DFT results

DSH predicts that half-Heusler ZrPtSn (+1.5% [001] uniaxial strain) has a calculated smallest direct gap of 1.737 eV. evGW0@r²SCAN gives Ag2ZnO2 (Ibam) a calculated band gap of 1.9 eV. PBEsol+DMFT gives Y3PdAg2 (P4/mmm) (at 1.5 GPa) a largest lasting moment of a d shell in the paramagnet of 0.000 μB, a largest instantaneous moment of a d shell of 0.747 μB and a mass enhancement of the quasiparticles of 1.002. LDA gives Ca2LaTaO6 (#12) a formation energy of -3.5 eV per atom. LDA predicts that Sr2PdAuN (P4/mmm) (on the lattice of Sr2PdCuN) has a density of states within about 0.2 eV of the Fermi level of 0.303 states/eV per atom. LDA predicts that SrMg2InGa (#42) has a volume of 24 Å³ per atom. PBEsol predicts that TiCo3Ga4 (P4/mmm) has a density of states within about 0.2 eV of the Fermi level of 0.505 states/eV per atom, a shear modulus (Hill average) of 84.65 GPa, a Young's modulus (Hill average) of 218.6 GPa, an elastic constant C11 of 264.9 GPa, an elastic constant C12 of 119.2 GPa and an elastic constant C13 of 146.3 GPa. r²SCAN+D3(BJ) gives 3R-tungsten disulphide (+1.2% [11-20] uniaxial strain) an energy relative to the unstrained cell of 1.831 meV/atom and a uniaxial stress, positive in tension of 2.761 GPa. MACE-MPA-0 (machine-learned potential) gives Ru2CoAl4 (#166) (remark: without LO-TO splitting) a highest zone-center phonon frequency of 334 cm⁻¹. r2SCAN gives Rb2K2Au4Se3S (#44) (remark: doubtful: two programs disagree under PBEsol) a mean distance from S to its 2 nearest neighbours of 2.321 Å. In experiments on Al2O3 (R-3c), the volume is 8.47 Å³/atom (diffraction). SevenNet-0+D3(BJ) (machine-learned potential) predicts that aluminium oxide (Al2O3) (#62) has a volume of 10 Å³ per atom. vdW-DF-cx predicts that Mg4ZnS3Se2 (R3m) (-1% biaxial strain in the (0001) plane) has a volume of 24 Å³ per atom. SevenNet-l3i5 (machine-learned potential) gives Li2SrPbSb2 (#164) an elastic constant C44 of 12.06 GPa, a Poisson's ratio (Hill average) of 0.322, a longitudinal speed of sound in a polycrystal of 2.798 km/s, a transverse speed of sound in a polycrystal of 1.433 km/s and an elastic Debye temperature of 159.7 K. PBEsol gives Sc3Zn2Ge (#164) a volume of 18 Å³ per atom. r²SCAN+rVV10+SOC predicts that PbGaAlS4 (#125) has a formation energy of -1.0 eV per atom. PBEsol gives Al4SnO8 (#12) a formation energy of -2.7 eV per atom. HSE06 gives HfRuIr6 (#123) a formation energy of -0.4 eV per atom. Experiment gives unstrained BeO (P63mc) a volume of 6.90 Å³/atom (diffraction). r2SCAN predicts that BeO (F-43m) (+2% biaxial strain in the (110) plane) has a volume of 7 Å³ per atom. Experimentally, PbO (Pbcm) has a volume of 19.08 Å³/atom (diffraction). r²SCAN+rVV10 gives orthorhombic lead monoxide a volume of 19 Å³ per atom. HSE06 predicts that MgAs2 (#98) (under +5.4% shear between [110] and [001]) has a calculated band gap of 1.5 eV. As measured, unstrained SnO2 (P42/mnm) has a highest zone-centre phonon of 781 cm⁻¹ (Raman). r2SCAN predicts that cassiterite (stannic oxide) (under +2.4% shear between [001] and [110]) (remark: without LO-TO splitting) has a highest zone-center phonon frequency of 764 cm⁻¹. r2SCAN gives ZrSnTe4 (#82) a mean electron effective mass of 0.62 electron masses. HSE06 gives AuCdAs (#156) (remark: doubtful: it relaxed to a cell whose proportions differ from the given one's by over 8%) a volume of 22 Å³ per atom. PBEsol gives BaRh2Sn (#166) (+1.5% strain along [0001], no Poisson relaxation) a lowest optical phonon at the zone centre (negative if imaginary) of 53.58 cm⁻¹. r²SCAN+D3(BJ)-ATM predicts that ZnN6 (#5) has a hole mass (harmonic mean over directions) of 1.752 m_e. r²SCAN+rVV10 predicts that K4OBrI (#107) has a calculated band gap of 1.5 eV. r2SCAN predicts that Ca2AsF (#59) (keeping the Ca2PF lattice) has a calculated smallest direct gap of 1.274 eV. PBEsol gives Mg2ScSn (#123) a density of states within about 0.2 eV of the Fermi level of 0.375 states/eV per atom and a mean Fermi velocity of 6.392 10⁵ m/s. PBEsol predicts that Hf5ZrO6 (#174) has a formation energy of -2.7 eV per atom. LDA gives TiRuIrGa (#216) (remark: without LO-TO splitting) a highest zone-center phonon frequency of 250 cm⁻¹. r2SCAN predicts that Ta3Pb (Cmcm) has a formation energy of 0.2 eV per atom. r2SCAN predicts that ZrRuIr6 (#123) has a resistivity at 300 K of 16 μΩ cm.